AlGa$_{3}$InP$_{5}$ (space group No. 160) by PBEsol → volume per atom 21.2 A^3/atom
PbCs$_{2}$O$_{3}$ (space group No. 36), under an applied pressure of 1 GPa by PBEsol+D3 → volume per atom 21.1 A^3/atom
In3NP2 (space group P3m1) by PBEsol → volume per atom 21.9 A^3/atom
Ti$_{3}$NbO$_{8}$ (space group No. 12), uniaxial [100] strain of -1.2% by MACE-MPA-0 (machine-learned potential) → volume per atom 11.1 A^3/atom
Si$_{6}$GeC$_{5}$ (space group No. 157), (0001)-plane biaxial strain: -1% by PBE → volume per atom 11.8 A^3/atom
L12 PtPd$_{3}$ by revPBE → volume per atom 15.5 A^3/atom
WTa$_{5}$C$_{6}$ (space group No. 65) by MACE-MPA-0 (machine-learned potential) → volume per atom 11.1 A^3/atom
Fe$_{2}$MgO$_{4}$ (space group No. 63) by PBE → volume per atom 9.9 A^3/atom; vs experimental value: Fe2MgO4 (P4122): volume = 9.98 Å³/atom (diffraction)
GaInZn$_{2}$O$_{5}$ (space group No. 194), (0001)-plane biaxial strain: -1.5% by PET-OMat-S (machine-learned potential) → volume per atom 12.1 A^3/atom
NiW (space group No. 123), (001)-plane biaxial strain: +1.6% by r2SCAN → volume per atom 13.3 A^3/atom
W (space group Im-3m) by EAM (force field) → volume per atom 15.8 A^3/atom; vs experimental value: volume = 15.85 Å³/atom (298 K, diffraction)
Ti$_{4}$CN$_{3}$ (space group No. 47) by MACE-MPA-0 (machine-learned potential) → volume per atom 9.6 A^3/atom
stannite-type InZn$_{2}$CuSe$_{4}$, under an applied pressure of 2 GPa by PET-MAD-S 1.6+D3(BJ) (machine-learned potential) → volume per atom 22.5 A^3/atom
AlInPSb (space group No. 160) by PET-OMat-S (machine-learned potential) → volume per atom 22.7 A^3/atom
21R-SiC by LDA → volume per atom 10.1 A^3/atom; vs experimental value: SiC (P3m1): volume = 10.34 Å³/atom (diffraction)
AlCaLiF$_{6}$ (LiCAF) by PET-MAD-S 1.6 (machine-learned potential) → volume per atom 11.6 A^3/atom; vs experimental value: volume = 11.57 Å³/atom (diffraction)